{"formula": "Zn₃In₂S₆", "sg": "P3m1", "xc": "B3LYP", "V/N [Å³/atom]": 22.9, "experiment": "volume 22.29 Å³/atom (diffraction)"}
{"formula": "Bi₆Cu₃S₁₀I", "sg": "Pnma", "xc": "PBE0", "V/N [Å³/atom]": 24.2, "experiment": "volume 23.98 Å³/atom (296 K, diffraction)"}
{"formula": "eitelite Na₂Mg(CO₃)₂", "xc": "r2SCAN+D4, Reuss's bound, as under hydrostatic pressure", "bulk modulus B0 [GPa]": 75, "experiment": "bulk modulus 68.6 GPa (single crystal, synchrotron single-crystal XRD in a diamond-anvil cell)"}
{"formula": "trigonal tellurium", "xc": "vdW-DF2", "V/N [Å³/atom]": 41.4, "experiment": "volume 34.00 Å³/atom (diffraction)"}